crystal & symmetry & functional & result & experiment \\
\hline
UW₃O₁₁ & #51 & r2SCAN+U & states at the Fermi level 0.075 per eV per atom & - \\
Cs₄SiS₄ & #137 & r2SCAN+rVV10 & field gradient Vzz (S) 11.5 ×10²¹ V/m²; field gradient's asymmetry (S) 0.17; quadrupole coupling size (S) 19.3 MHz; highest NQR line (S) 9.71 MHz & - \\
CsGeVI₆ & #5 & r2SCAN+U+rVV10 & net magnetic moment 0.22 μB per atom & - \\
AgInS₂ & #166 & HSE06 & computed least direct gap 0.91 eV; computed band gap with spin-orbit coupling 0.91 eV & AgInS2 (chalcopyrite, I-42d): band gap 1.9 eV (298 K, low-temperature form); AgInS2 (I-42d): band gap 1.86 eV (300 K, polarized electroreflectance) \\